## Ba$_{2}$ZnWO$_{6}$ (Fm$\bar{3}$m)
GGA-PBEsol results
volume: 13 Å^3/atom
expt.: volume 13.37 Å³/atom (diffraction)

## LaSn$_{2}$Pb (P4/mmm)
PET-OMAD-S (machine-learned potential) results
volume: 28 Å^3/atom

## ordered Ga$_{0.5}$Al$_{0.5}$N (P4/nmm)
GGA-PBEsol results
volume: 9 Å^3/atom

## BaGe (Cmcm)
LDA results
volume: 31 Å^3/atom
expt.: volume 32.45 Å³/atom (diffraction)

## B$_{2}$NAs (P$\bar{4}$m2), biaxial ε$_{∥}$ = -1%, (100) plane
PBE+D3(BJ) results
volume: 9 Å^3/atom

## Pd, external pressure of 8 GPa
MEAM (force field) results
volume: 14 Å^3/atom
expt.: Pd (Fm-3m) at ambient pressure: volume 14.71 Å³/atom (diffraction)

## full-Heusler HfRh$_{2}$In
PET-OMAD-S (machine-learned potential) results
volume: 16 Å^3/atom

## Pt$_{2}$Si$_{3}$ (P$\bar{3}$m1)
r²SCAN results
volume: 16 Å^3/atom

## B2 MgAg (Pm-3m)
GGA-PBE results
volume: 19 Å^3/atom
expt.: volume 17.64 Å³/atom (diffraction)

## TaSi$_{2}$C$_{3}$ (P3m1)
r²SCAN results
volume: 12 Å^3/atom

## antifluorite Be$_{2}$C, biaxial ε$_{∥}$ = -0.8%, (001) plane
GGA-PBE results
volume: 7 Å^3/atom
expt.: unstrained Be2C (Fm-3m): volume 6.77 Å³/atom (diffraction)

## LuScP$_{2}$O$_{8}$ (I$\bar{4}$m2)
GGA-PBE results
volume: 11 Å^3/atom

## Tl$_{2}$SiF$_{6}$ (Fm$\bar{3}$m)
GGA-PBEsol results
volume: 16 Å^3/atom

## ZnSe, external pressure of 0.5 GPa
PBE+D3(BJ) results
volume: 23 Å^3/atom
expt.: ZnSe (F-43m) at ambient pressure: volume 22.76 Å³/atom (diffraction)

## MgSc$_{2}$C$_{2}$ (P$\bar{3}$m1)
GGA-PBEsol results
volume: 13 Å^3/atom

## rock-salt LaP (Fm-3m)
SCAN results
volume: 28 Å^3/atom
expt.: volume 27.34 Å³/atom (diffraction)

## W4Mo (R-3m)
GGA-PBEsol results
volume: 16 Å^3/atom

## CrB-type CaSi
MACE-MPA-0 (machine-learned potential) results
volume: 24 Å^3/atom
expt.: volume 24.22 Å³/atom (diffraction)

## B2 CoAl (Pm$\bar{3}$m), external pressure of 9 GPa
GGA-PBEsol results
volume: 11 Å^3/atom

## fcc Ca, external pressure of 6 GPa
MEAM (force field) results
volume: 35 Å^3/atom
expt.: Ca (Fm-3m) at ambient pressure: volume 43.34 Å³/atom (diffraction)

## beta-Li$_{3}$Sb, biaxial ε$_{∥}$ = +0.8%, (001) plane
CHGNet 0.3.0 (machine-learned potential) results
volume: 18 Å^3/atom
expt.: unstrained Li3Sb (Fm-3m): volume 17.64 Å³/atom (diffraction)

## MgZn$_{2}$O$_{3}$ (I$\bar{4}$m2), under uniaxial strain of +4.5% in the [001] direction
rigid-ion Morse (force field) results
volume: 12 Å^3/atom

## ordered Sc$_{0.25}$Al$_{0.75}$N (P3m1)
MS2 results
volume: 11 Å^3/atom

## B2 AuZn, external pressure of 5 GPa
GGA-PBEsol results
volume: 15 Å^3/atom
expt.: AuZn (Pm-3m) at ambient pressure: volume 15.48 Å³/atom (diffraction)

## wurtzite BeTe (P63mc)
r²SCAN results
volume: 23 Å^3/atom

## Ir, biaxial ε$_{∥}$ = +3%, (001) plane
GFN1-xTB (tight binding) results
volume: 16 Å^3/atom
expt.: unstrained Ir (Fm-3m): volume 14.15 Å³/atom (diffraction)

## HfTaNb$_{2}$N$_{4}$ (P4mm)
GGA-PBEsol results
volume: 11 Å^3/atom

## c-BN, biaxial ε$_{∥}$ = +1.5%, (001) plane
GGA-PBEsol results
volume: 6 Å^3/atom
expt.: unstrained BN (F-43m): volume 5.91 Å³/atom (diffraction)

## CaZn$_{2}$O$_{3}$ (I4/mmm)
r²SCAN results
volume: 11 Å^3/atom

## AlBN2 (P3m1), -2.25% uniaxial strain along [1-100]
GGA-PBE results
volume: 8 Å^3/atom

## CuRu$_{3}$ (P4/mmm)
SevenNet-l3i5 (machine-learned potential) results
volume: 14 Å^3/atom

## AlN, biaxial ε$_{∥}$ = -0.5%, (0001) plane
GGA-PBEsol results
volume: 10 Å^3/atom
expt.: unstrained AlN (P63mc): volume 10.43 Å³/atom (diffraction)